DFT results

We ran HSE06 hybrid DFT on the barium nickel carbide BaNiC2 (I-4m2, #119) and found that its computed band gap is 1.09 eV. We ran r2SCAN+U on the cesium iron tungsten oxide Cs3Fe2W9O30 (P1, #1) and found that its computed least direct gap is 1.16 eV. We ran r2SCAN meta-GGA on the strontium gadolinium hydride SrGdH4 (P4/mmm, #123) (remark: the magnetic order is undecided) and found that its largest atomic moment is 6.96 μB, its magnetisation is 0.00 T, its size of the spin polarisation at Fermi level is 0.0 % and its lead of parallel spins over the best other order is -2 meV per magnetic atom. When Hg9Cd intermetallic (R32, #155) is calculated with r2SCAN meta-GGA, the density is 11.72 g/cm³, the cohesive energy is 0.51 eV/atom and the states at Fermi level is 0.081 per eV per atom. We ran HSE06 hybrid DFT on the strontium iron hydride Sr2FeH5 (I4/mmm, #139) and found that its computed band gap is 0.00 eV. We ran r2SCAN meta-GGA on LaClF2 (Cmcm) and found that its density is 4.70 g/cm³. We ran a learned potential on PtGaAl intermetallic (F-43m, #216) (pair: Al Ga) and found that its cost of the cheapest exchange of two atoms by a learned potential is -0.01 eV and its height of the lowest other order in a small cell by a learned potential is -6 meV per atom. When the silver lead fluoride AgPbF6 (P42/m, #84) is calculated with r2SCAN meta-GGA, the energy of formation is -1.76 eV per atom. We ran r2SCAN+rVV10 on CrOF (P41212, #92) and found that its volume is 10.3 Å³ per atom. We ran r2SCAN meta-GGA on the molybdenum phosphide Mo2P3 (P63/mmc, #194) and found that its density is 6.07 g/cm³, its energy above competing phases is 18 meV/atom, its cohesive energy is 4.88 eV/atom and its states at Fermi level is 0.15 per eV per atom. We ran r2SCAN+rVV10 on SbTeI (P63mc) and found that its energy of formation is -0.26 eV per atom. In the lab, SbTeI (C2/m) shows a formation enthalpy of -55.9 kJ/mol (at 298 K, by electromotive force measurements). When EuIn2 (P6/mmm) is calculated with DFT (PBE), the volume is 28.1 Å³ per atom. As measured, EuIn2 (P63/mmc) has a volume of 28.11 Å³/atom (diffraction).